Calculated properties

Formula & Space group & System & Method & Remark & Result & experimental value \\
\hline
Sn & Fm-3m & -2.4% uniaxial strain along [111] & DFT (LDA) & - & electronic density of states near the Fermi level (within about 0.2 eV) 0.506 states/eV per atom; mean Fermi speed 15.62 10⁵ m/s & - \\
PtSe$_{4}$Ti & C2/m & - & PBE+D3(BJ) & - & average volume per atom 20.8 A^3/atom & - \\
GaN$_{3}$ScY & I4mm & - & revPBE & - & enthalpy of formation -1.17 eV per atom & - \\
CCo$_{3}$FeGd & P6/mmm & - & PBE+U & - & a 5.075 Å; lattice parameter c 6.645 Å & - \\
cubic Rb$_{2}$Se & - & - & SCAN & - & computed min. direct gap 2.467 eV & - \\
FeLi$_{2}$Mn$_{3}$O$_{8}$ & R-3m & - & PBE+U & - & average volume per atom 10.5 A^3/atom & - \\
Ba$_{2}$O$_{9}$SrTi$_{3}$ & Cmm2 & (010) biaxial strain, ε = -1.2% & DFT-PBEsol & - & strain-induced change in total energy 3.508 meV atom⁻¹; mean in-plane stress σ$_{∥}$ (positive = tensile) -3.728 GPa & - \\
corundum-type In$_{2}$O$_{3}$ & - & (0001) biaxial strain, ε = -1% & DFT-PBEsol & - & computed min. direct gap 0.976 eV & unstrained In2O3 (bixbyite, Ia-3): band gap 2.9 eV \\
ordered ZnSn$_{0.5}$Si$_{0.5}$O$_{3}$ & R3 & (0001) biaxial strain, ε = -1.2% & DFT-r2SCAN & - & average volume per atom 10.0 A^3/atom & - \\
α-GaAsO4 & P3121 & -3% biaxial strain in the (11-20) plane & PBE0@PBE & - & computed band gap 5.67 eV & - \\
Cs$_{5}$Mn$_{3}$O$_{6}$ & I-42d & - & PBE+U & - & highest spin moment of any atom 4.430 Bohr magnetons & - \\
SnTi$_{12}$TlZn$_{2}$ & P-6m2 & - & DFT-r2SCAN & - & enthalpy of formation -0.13 eV per atom & - \\
InBTeF4 & F-43m & - & DFT-PBE & - & ρ$_{calc}$ 4.784 g/cc; mean distance to the closest neighbouring atom 1.929 Å; a 7.703 Å; mean Te-site bond distance (CN = 20) 3.230 Å & - \\
wurtzite CSn & P6$_{3}$mc & (0001) biaxial strain, ε = +0.75% & PW91 & - & computed band gap 0.74 eV & - \\
HfMoN & I-4m2 & - & PET-OMAD-S (machine-learned potential) & - & G$_{H}$ 97.64 GPa; Hill-averaged Young's modulus 254.7 GPa; elastic constant C$_{11}$ 397.6 GPa; elastic constant C$_{12}$ 118.5 GPa; elastic constant C$_{13}$ 175.2 GPa; elastic constant C$_{33}$ 245.7 GPa & - \\
AlAs$_{3}$Ga$_{2}$ & Imm2 & - & MACE-MPA-0 (machine-learned potential) & - & bulk elastic modulus 71 GPa & - \\
AlCo$_{2}$Ni & C2/m & - & DFT-PBEsol & - & average volume per atom 11.0 A^3/atom & - \\
Al$_{8}$N$_{5}$P$_{3}$ & P3m1 & - & PET-OMat-S (machine-learned potential) & - & G$_{H}$ 52.59 GPa; Hill-averaged Young's modulus 138.1 GPa; elastic constant C$_{11}$ 197.5 GPa; elastic constant C$_{12}$ 64.18 GPa; elastic constant C$_{13}$ 88.72 GPa; elastic constant C$_{33}$ 239.0 GPa & - \\
ZnNSe3 & C2/m & at 4.5 GPa & PBE+D3(BJ) & - & average volume per atom 17.8 A^3/atom & - \\
rock-salt ClLi & - & - & DFT-PBE & - & average volume per atom 17.0 A^3/atom & volume 17.00 Å³/atom (diffraction) \\
ordered GaP$_{0.2}$As$_{0.4}$Sb$_{0.4}$ & R3m & pressure: 4.5 GPa & DFT-PBEsol & doubtful & electronic density of states near the Fermi level (within about 0.2 eV) 0.028 states/eV per atom & - \\
γ-Cl$_{2}$Zn & - & - & PBE+D3(BJ) & - & computed min. direct gap 3.793 eV & - \\
BaZrNi10 & P6/mmm & +2% biaxial strain in the (0001) plane & DFT-PBE & - & magnetic moment per atom 0.28 μB per atom & - \\
IPW$_{4}$ & P4mm & - & optB88-vdW & doubtful & electronic density of states near the Fermi level (within about 0.2 eV) 0.631 states/eV per atom & - \\
BaNbO$_{6}$ScSr & P4/nmm & uniaxially strained by -3.6% along [110] & DFT-PBE & - & average volume per atom 13.8 A^3/atom & - \\
rutile-type O$_{2}$Ru & - & pressure: 9 GPa & WC & - & average volume per atom 10.1 A^3/atom & O2Ru (P42/mnm) at ambient pressure: volume 10.45 Å³/atom (diffraction) \\
ordered Ga$_{0.75}$Al$_{0.25}$P$_{0.25}$Sb$_{0.75}$ & Cm & - & DFT-PBE & - & ρ$_{calc}$ 4.763 g/cc; mean distance to the closest neighbouring atom 2.538 Å; a 14.14 Å; lattice parameter b 4.278 Å; lattice parameter c 7.403 Å; lattice angle β of the conventional cell 100.1 ° & - \\
RbOH & Cmcm & - & DFT-r2SCAN & - & wavenumber of the lowest-lying optical phonon at the Brillouin zone centre (negative if imaginary) -333.8 1/cm & - \\
HfO$_{6}$RuSr$_{2}$ & I4/m & uniaxially strained by +1.2% along [110] & SevenNet-l3i5 (machine-learned potential) & - & average volume per atom 13.3 A^3/atom & - \\
hcp Cu & - & (11-20) biaxial strain, ε = +2.4% & WC & doubtful & strain-induced change in total energy 9.849 meV atom⁻¹ & - \\
ordered Sc$_{0.5}$Al$_{0.5}$N & P4/mmm & - & HSE03 & - & computed band gap 1.60 eV & - \\
ordered Hg$_{0.25}$Zn$_{0.75}$S & P-4m2 & - & HSE06@PBE & - & computed min. direct gap 2.264 eV & - \\